{"formula": "AsCa2I", "sg": "R-3m", "xc": "QSGW with the vertex", "vertex-corrected QSGW band gap [eV]": 2.84, "minimum vertical gap E_g,dir at the vertex-corrected QSGW level [eV]": 3.20}
{"formula": "ordered Mg0.25Cd0.75S", "sg": "P-43m", "xc": "QSGW with the vertex", "vertex-corrected QSGW band gap [eV]": 3.32, "minimum vertical gap E_g,dir at the vertex-corrected QSGW level [eV]": 3.32}
{"formula": "rubidium bismuth zinc telluride (RbBiZnTe3)", "sg": "Cmcm", "xc": "QSGW with the vertex", "vertex-corrected QSGW band gap [eV]": 1.16, "minimum vertical gap E_g,dir at the vertex-corrected QSGW level [eV]": 1.39}
{"formula": "chalcopyrite copper aluminum ditelluride", "xc": "QSGW with the vertex", "vertex-corrected QSGW band gap [eV]": 2.61, "minimum vertical gap E_g,dir at the vertex-corrected QSGW level [eV]": 2.61, "experimental value": "band gap = 2.06 eV, band gap = 2.06 eV (chalcopyrite, 300 K)"}
{"formula": "barium gold indium oxide (Ba2AuInO4)", "sg": "P4/mmm", "xc": "QSGW with the vertex", "vertex-corrected QSGW band gap [eV]": 3.96, "minimum vertical gap E_g,dir at the vertex-corrected QSGW level [eV]": 4.46}
{"formula": "RuSSb", "sg": "P21/c", "xc": "QSGW with the vertex", "vertex-corrected QSGW band gap [eV]": 1.30, "minimum vertical gap E_g,dir at the vertex-corrected QSGW level [eV]": 1.42}
{"formula": "In2AlN3", "sg": "Cmc21", "xc": "QSGW with the vertex", "vertex-corrected QSGW band gap [eV]": 2.76, "minimum vertical gap E_g,dir at the vertex-corrected QSGW level [eV]": 2.76}
{"formula": "ordered CdSe0.5S0.5", "sg": "P3m1", "xc": "QSGW with the vertex", "vertex-corrected QSGW band gap [eV]": 2.26, "minimum vertical gap E_g,dir at the vertex-corrected QSGW level [eV]": 2.26}
{"formula": "gallium phosphide", "xc": "QSGW with the vertex", "vertex-corrected QSGW band gap [eV]": 2.46, "minimum vertical gap E_g,dir at the vertex-corrected QSGW level [eV]": 2.89, "experimental value": "band gap = 2.26 eV (approximate), smallest direct gap = 2.78 eV (zincblende, 300 K)"}
{"formula": "chalcopyrite silver gallium telluride", "xc": "QSGW with the vertex", "vertex-corrected QSGW band gap [eV]": 1.52, "minimum vertical gap E_g,dir at the vertex-corrected QSGW level [eV]": 1.52, "experimental value": "band gap = 1.31 eV (chalcopyrite, 300 K, direct), band gap = 1.32 eV (chalcopyrite, direct)"}
{"formula": "wurtsalt N2ZnZr", "xc": "QSGW with the vertex", "vertex-corrected QSGW band gap [eV]": 3.46, "minimum vertical gap E_g,dir at the vertex-corrected QSGW level [eV]": 4.16}
{"formula": "AsBa4BiO", "sg": "I4mm", "xc": "QSGW with the vertex", "vertex-corrected QSGW band gap [eV]": 1.62, "minimum vertical gap E_g,dir at the vertex-corrected QSGW level [eV]": 1.62}
{"formula": "CaGa3LaOS6", "sg": "P21", "xc": "QSGW with the vertex", "vertex-corrected QSGW band gap [eV]": 4.79, "minimum vertical gap E_g,dir at the vertex-corrected QSGW level [eV]": 4.79}
{"formula": "LiZnPS4", "sg": "I-4", "xc": "QSGW with the vertex", "vertex-corrected QSGW band gap [eV]": 4.79, "minimum vertical gap E_g,dir at the vertex-corrected QSGW level [eV]": 5.20, "experimental value": "band gap = 3.38 eV (powder, optical gap)"}
{"formula": "Al2GeTe", "sg": "I-42d", "xc": "QSGW with the vertex", "vertex-corrected QSGW band gap [eV]": 1.90, "minimum vertical gap E_g,dir at the vertex-corrected QSGW level [eV]": 1.90}
{"formula": "ZnInPSe", "sg": "R3m", "xc": "QSGW with the vertex", "vertex-corrected QSGW band gap [eV]": 1.95, "minimum vertical gap E_g,dir at the vertex-corrected QSGW level [eV]": 1.95}